DFT results

non-SCC DFTB (tight binding) gives w-BN [P6_3mc, No. 186] ([11-20] axis strained uniaxially by +1%) an E(ε) − E(0) of 1.306 meV/atom and a tension-positive uniaxial stress of 6.464 GPa.
r²SCAN predicts that TaYO4 [P-4m2, No. 115] has a volume per atom of 11.4 A^3/atom. As measured, TaYO4 (P2/c) has a volume of 12.21 Å³/atom (diffraction).